| crystal | symmetry | case | functional | result | experimental value |
|---|---|---|---|---|---|
| Li1 Ru1 Sn4 | I4/mcm | - | DFT (PBE) | formation energy -0.24 eV/atom | - |
| Au3 Na1 Se2 | P-3m1 | - | r2SCAN meta-GGA | density 7.96 g/cm3; energy relative to competing phases 82 meV per atom; cohesion energy 3.06 eV/atom | - |
| F13 Na5 Zr2 | C2/m | - | r2SCAN0 | formation energy -3.68 eV/atom | - |
| Li1 Na1 Te1 | P63/mmc | without spin polarization | r2SCAN meta-GGA | density 3.51 g/cm3; cohesion energy 2.77 eV/atom | - |
| Co1 F6 Hg3 O2 | R-3m | - | r2SCAN+rVV10 | site magnetic moment (max.) 0.57 μB; μ_0M_s 0.01 T; unsigned degree of spin polarisation at E_F 19 %; energy gain of the FM state over the most stable alternative spin configuration -18 meV per magnetic atom | - |
| NH4HPCl3 | C2/m | - | r2SCAN+D4 | atomic volume 15.7 Å³ per atom | - |
| Ag1 F4 Mn1 | R-3 | - | DFT (PBE) | atomic volume 15.4 Å³ per atom | - |
| Nb4 Si1 Te4 | Ibam | - | r2SCAN+rVV10 | formation energy -0.71 eV/atom | - |
| Cs1 Mn1 P1 | P4/nmm | - | r2SCAN meta-GGA | site magnetic moment (max.) 3.91 μB; μ_0M_s 0.00 T; energy gain of the FM state over the most stable alternative spin configuration -417 meV per magnetic atom | ordered moment = 3.55 μB (powder, for Mn, 5 K, neutron diffraction) |
| F15 Mg2 Zr3 | P2/m | - | r2SCAN meta-GGA | atomic volume 17.3 Å³ per atom | - |
| MnBr3 | R-3c | - | r2SCAN+U | formation energy -0.81 eV/atom | - |
| F6 Mn2 Pd1 | P42/mnm | - | r2SCAN+U | formation energy -2.44 eV/atom | - |
| Heusler Pd2MnSb | Fm-3m | - | DFT (PBE) | atomic volume 17.0 Å³ per atom | volume = 16.48 Å³/atom (diffraction) |
| Bi2 O7 Si2 | P-1 | gap: HSE06, wavelength: 589, thickness: 500 | r2SCAN meta-GGA | calculated Kane parameter E_p for the transition across the lowest direct bandgap 0.20 eV | - |
| AgScSe2 | P-3m1 | - | HSEsol | atomic volume 21.1 Å³ per atom | - |
| EuAl2H8 | P-1 | - | r2SCAN meta-GGA | magnetization M 0.64 Bohr magnetons per atom | - |
| Ag4 Hg1 O4 Pb1 | C2 | - | r2SCAN+rVV10 | bulk modulus B_0 53 GPa | - |
| Na5Mn6Pd12O36 | Cm | - | r2SCAN+U | formation energy -1.13 eV/atom | - |
| C3 Ge4 Mn6 Th4 | C2/m | - | r2SCAN meta-GGA | magnetization M 0.00 Bohr magnetons per atom | - |
| Mn2 O4 Si1 | I-42d | - | r2SCAN meta-GGA | magnetization M 0.00 Bohr magnetons per atom | - |
| Ag3Au5Se4 | P1 | - | DFT (PBEsol) | density 10.58 g/cm3 | - |
| Ag1 Cl6 Cs2 Sb1 | P4mm | - | r2SCAN+rVV10 | formation energy -1.56 eV/atom | - |
| Ac1 Cl1 O1 | P4/nmm | - | r2SCAN+rVV10 | atomic volume 21.2 Å³ per atom | volume = 21.31 Å³/atom (diffraction) |
| Cs2Cu3S4 | Fmmm | - | r2SCAN meta-GGA | magnetization M 0.00 Bohr magnetons per atom | - |